First-principles data

[MACE-MPA-0 (machine-learned potential)] GeLa₂Pd₂ (space group No. 127): bulk modulus B0 = 70 GPa
[DFT-PBEsol] AuPd₈Y₃ (space group No. 8), Cu on the Pd site (site 4 of 4), 1 in 24 (remark: doubtful: the cells may differ in a second way, such as a distortion that only some of them made, so their differences needn't come from the stated change): substitution energy E_sub = 0.24 eV
[BEEF-vdW] Sr2MgPd3Ge4 (space group P-4m2), neutral Mg-on-Ge antisite (site 1 of 3), 30-atom cell: D(E) averaged from about 0.4 eV below to about 0.4 eV above EF = 0.477 states/eV per atom
[r²SCAN+SOC] CoCu₃Ti₄ (space group No. 99), Cd on the Cu site (next to 2 Co, 6 Cu and 6 Ti), 1 in 12: D(E) averaged from about 0.4 eV below to about 0.4 eV above EF = 0.830 states/eV per atom
[DFT (LDA)] MgMnP (space group No. 129), (100) surface, 9.3 Å film: WF = 4.38 eV
[DFT-HSE06] stetindite (cerium(IV) silicate): formation energy per atom = -3.34 eV per atom [measured: formation enthalpy = -1972 kJ/mol (powder, 298 K, oxide melt solution calorimetry)]
[DFT-HSE06] BBrMg₂N₂, (010) film, about 10 Å thick: calculated minimum direct energy gap = 3.481 eV
[r²SCAN50] Cu₃Gd₃Sb₄ (space group No. 220) (remark: doubtful): calculated largest energy gap near the Fermi level = 2.256 eV, calculated E_LUMO − E_HOMO = 2.256 eV
[DFT-HSE06] Ni₄Si₄Zr₃ (space group No. 71), neutral Zr vacancy (12-fold site), 33-atom cell, from the pure elements (remark: doubtful: it includes the strain energy of another functional's geometry): defect formation energy = 4.81 eV
[MACE-MPA-0 (machine-learned potential)] BaGa₂Mg₃ (space group No. 12), (110) surface, 8.8 Å film: surface energy per unit area = 0.71 J/m2
[DFT (LDA)] Co7P4 (space group P-6m2), neutral Co vacancy (12-fold site), 33-atom cell: D(E) averaged from about 0.4 eV below to about 0.4 eV above EF = 0.817 states/eV per atom, total spin magnetic moment of the cell = 0.011 Bohr magnetons, maximum local spin moment = 0.004 Bohr magnetons
[DFT-HSE06] TaZn₃ (space group No. 123), Ga on the Zn site (next to 4 Ta and 8 Zn), 1 in 24: substitution energy E_sub = 0.18 eV
[GFN1-xTB (tight binding)] ordered Sn₀.₂Si₀.₈ (space group No. 44): volume = 23.6 A^3/atom
[DFT-HSE06] L21 AlNbRu₂, Cd on the Al site, 1 in 8: substitution energy E_sub = 3.13 eV
[DFT-HSE06] AgAl₄Cu₃Ti₄ (space group No. 38), neutral Cu vacancy (site 2 of 2), 36-atom cell: D(E) averaged from about 0.4 eV below to about 0.4 eV above EF = 0.377 states/eV per atom, spin polarization around the Fermi energy = -0.53 %, total spin magnetic moment of the cell = 17.82 Bohr magnetons, maximum local spin moment = 1.346 Bohr magnetons
[r²SCAN+rVV10] CoPt₂W (space group No. 139), (100) surface, 5.7 Å film (remark: doubtful: it includes the strain energy of another functional's geometry): surface energy per unit area = 2.89 J/m2
[PET-MAD-S 1.6 (machine-learned potential)] ordered TiRu₂Sn₀.₇₅Ge₀.₂₅ (space group No. 221): bulk modulus B0 = 204 GPa
[PET-OMat-S (machine-learned potential)] HfZr3Co4Zn2 (space group C2): Voigt–Reuss–Hill shear modulus = 37.54 GPa, polycrystalline Young's modulus (Hill) = 103.4 GPa, ω_max(Γ) of the simulation cell = 252.3 cm⁻¹, alloy formation enthalpy from the Immm parent compounds Hf₂Co₂Zn and Zr₂Co₂Zn = 0.869 meV atom⁻¹, Poisson's ratio from the Hill-averaged bulk and shear moduli = 0.377, longitudinal sound speed in the polycrystalline material = 4.699 km/s
[DFT-r2SCAN] BiSb₃Te₆ (space group No. 11), (010) surface, 4.3 Å film (remark: doubtful: it includes the strain energy of another functional's geometry): surface energy per unit area = 0.15 J/m2
[OFR2] AlO₄W (space group No. 12), Zn on the Al site, 16.7% Zn: total spin magnetic moment of the cell = 1 Bohr magnetons, maximum local spin moment = 0.370 Bohr magnetons
[DFT-r2SCAN] Ca₂Pd₃Sc (space group No. 123): a-axis length = 3.387 angstrom, unit-cell edge length c = 10.60 angstrom, theoretical density = 6.067 g/cm³, avg. NN distance rNN = 2.908 angstrom, shortest nearest-neighbor distance = 2.819 angstrom
[DFT-PBEsol] Ag₂GaS₃ (space group No. 9), (010) surface, 6.0 Å film: surface energy per unit area = 0.50 J/m2
[SOGGA] Ca3Zn2Si4 (space group C2/m), (010) surface, 4.1 Å film (remark: doubtful: it includes the strain energy of another functional's geometry): surface energy per unit area = 1.08 J/m2
[DFT (LDA)] bcc gold, (311) surface, 12.2 Å film (remark: doubtful: it includes the strain energy of another functional's geometry): surface energy per unit area = 1.09 J/m2 [measured: Au (fcc, Fm-3m): mean surface energy = 1.4 J/m² (solid surface tension)]